## manganese chromium oxide (MnCrO4) in No. 29
r2SCAN+U results
largest atom-resolved magnetic moment: 2.68 μB
μ_0M_s: 0.99 T
E(lowest non-FM order) − E(FM): 15.7 meV per magnetic atom
experimental value: Mn0.5Cr0.5O2 (alloy, orthorhombically distorted rutile, CaCl2 type, Pnnm): saturation moment per atom 0.107 μB

## kesterite-type ZnCu2SiS4
r2SCAN, from the elastic constants results
vL (polycrystal): 5.86 km s⁻¹
S-wave velocity VS of the polycrystalline aggregate: 3.10 km s⁻¹
Debye temperature θD calculated from elastic constants: 390 K

## half-Heusler SnIrTa, start: r²SCAN
G0W0@r2SCAN results
minimum direct gap from r²SCAN-based G₀W₀: 2.08 eV
G₀W₀/r²SCAN gap difference Eg(direct) − Eg(fundamental): 0.70 eV
experimental value: smallest direct gap 2.4 eV (powder, diffuse reflectance)

## CuB5Se4 in No. 82
hybrid DFT (HSE06) results
calculated band-gap energy: 1.98 eV

## potassium magnesium fluoride (K2MgF4) in No. 139
PBEsol, quasi-harmonic to first order results
αL (directional mean, 300 K, PBEsol): 27.1 ppm/°C
GGA-PBEsol mean Grüneisen coefficient at 300 K: 1.52
PBEsol temperature derivative of pressure at constant volume at 300 K: 3.76 MPa/K

## YNb4Fe8 intermetallic in No. 191
DFT (r2SCAN) results
largest atom-resolved magnetic moment: 2.77 μB
μ_0M_s: 0.00 T
modulus of the electron spin polarization P(EF): 0.0 %
E(lowest non-FM order) − E(FM): -7 meV per magnetic atom

## barium silver telluride (BaAg2Te2) in No. 62
r2SCAN+rVV10 results
theoretical density: 6.80 g/cm³
decomposition energy ΔEd (compound minus competing phases): -23 meV per atom
E_coh: 3.63 eV atom⁻¹

## potassium nickel oxide (K3Ni2O4) in No. 63
r2SCAN+rVV10 results
E_form: -1.43 eV atom⁻¹